First-principles data

optB86b-vdW predicts that 1T-TiSe₂ has a cell volume per atom of 21.4 Å^3/atom. As measured, it has a volume of 21.80 Å³/atom (diffraction).
r²SCAN+rVV10 predicts that AuPtPdH (I4mm) has a cell volume per atom of 12.5 Å^3/atom.
r²SCAN gives SnFePd₂ (Fm3̄m) a cell volume per atom of 15.8 Å^3/atom.
r²SCAN predicts that OsScY₂C₄ (Immm) has a cell volume per atom of 13.2 Å^3/atom.
r²SCAN gives MoRuGe (Pnma) a cell volume per atom of 14.8 Å^3/atom.
r²SCAN gives L21 GaTiRu₂ a cell volume per atom of 13.9 Å^3/atom.
rev-vdW-DF2 predicts that ThSe₂ (P2₁/m) has a cell volume per atom of 29.1 Å^3/atom. Experiment gives ThSe2 (Pnma) a volume of 25.41 Å³/atom (diffraction).
r²SCAN gives Li₃Ge₄Br₁₁ (P1̄) a cell volume per atom of 30.4 Å^3/atom.
r²SCAN+rVV10 gives BiCaRb (P4/nmm) a cell volume per atom of 42.0 Å^3/atom.
r²SCAN predicts that Tl₉Te₇ (C2/m) has a cell volume per atom of 33.8 Å^3/atom.
r²SCAN+rVV10 gives Tl2Mo3Te3 (Cmcm) a cell volume per atom of 26.3 Å^3/atom.
r²SCAN+rVV10 gives KSr2Cl5 (I4/mcm) a cell volume per atom of 26.8 Å^3/atom.
r²SCAN predicts that Ba2PtGe3 (Imm2) has a cell volume per atom of 26.7 Å^3/atom.
r²SCAN+rVV10 gives KNa2CuO2 (C2/m) a cell volume per atom of 15.8 Å^3/atom.
r²SCAN gives BePb₂TeO₆ (Fm3̄m) a cell volume per atom of 11.7 Å^3/atom.
r²SCAN+rVV10 predicts that Ta₄Sc₂O₂Se₁₁ (P1̄) has a cell volume per atom of 23.2 Å^3/atom.
r²SCAN predicts that ordered Ba₀.₈₇₅Sr₀.₁₂₅ (Cmmm) has a cell volume per atom of 63.9 Å^3/atom.
r²SCAN+rVV10 predicts that Pb6Sn (R-3m) has a cell volume per atom of 30.0 Å^3/atom.
r²SCAN gives AlCoCu₂O₄ (P2/m) a cell volume per atom of 9.8 Å^3/atom.
r²SCAN predicts that KGeIO₆ (P312) has a cell volume per atom of 14.7 Å^3/atom.
r²SCAN+rVV10 gives AgI₃ (Immm) a cell volume per atom of 35.2 Å^3/atom.
r²SCAN+rVV10 predicts that InCd₂Te₂I₃ (P3m1) has a cell volume per atom of 35.5 Å^3/atom.
r²SCAN+rVV10 predicts that Ag₃SbI₆ (R3) has a cell volume per atom of 37.2 Å^3/atom.
r²SCAN gives BeLiSb (P6₃mc) a cell volume per atom of 17.0 Å^3/atom. In the lab, it shows a volume of 16.78 Å³/atom (diffraction).